Computed values

HSE06 predicts that SrAg2S2 (I41/amd) (+1.5% uniaxial strain along [100], other dimensions held) has a calculated band gap of 3.14 eV.
HSE06 gives ZrPo (P6₃/mmc, hexagonal) a volume of 25.9 Å³/atom. When ZrPo (P63/mmc) is measured, the volume is 24.30 Å³/atom (diffraction).
evGW0@r2SCAN gives B8 BaO ((112̄0)-plane biaxial strain: -1.6%) a calculated smallest direct gap of 3.954 eV and a median energy of the optical transitions of 9.403 eV. In the lab, unstrained BaO (NaCl type, Fm-3m) shows a smallest direct gap of 3.98 eV (single crystal, 2 K, direct gap at X point).
LDA gives Fr₂AsOF₅ (I4mm, tetragonal) (ε_[110] = -0.8%, uniaxial) a volume of 19.7 Å³/atom.
PBE0@PBE gives a sheet of Sn2SSe (+1.5% biaxial strain in its plane) an electron affinity of 2.91 eV.
r2SCAN predicts that SrLi₆F₈ (R3̄, rhombohedral) has a calculated band gap of 8.51 eV.
r2SCAN predicts that LaCoZn₃ (Pm3̄m, cubic) (pressure: 10 GPa) has a net moment of 0.14 μB/atom.
PBEsol+SOC gives ordered MgS₀.₅Se₀.₅ (I4₁/amd, tetragonal) a calculated smallest direct gap of 2.127 eV.
N12-SX gives SnZnGe₂O₆ (R3, rhombohedral) a calculated band gap of 3.92 eV.
optB88-vdW gives Pb₃Zn₃S₂Se₄ (P3m1, trigonal) a volume of 29.7 Å³/atom.
Stillinger-Weber (force field) gives Hg₄ZnSe₄Te (Imm2, orthorhombic) ((001)-plane biaxial strain: +1%) a volume of 28.3 Å³/atom.
PBEsol gives Sn₂Si₄C₃Ge₃ (Pmm2, orthorhombic) ((010)-plane biaxial strain: -2%) a calculated band gap of 0.00 eV.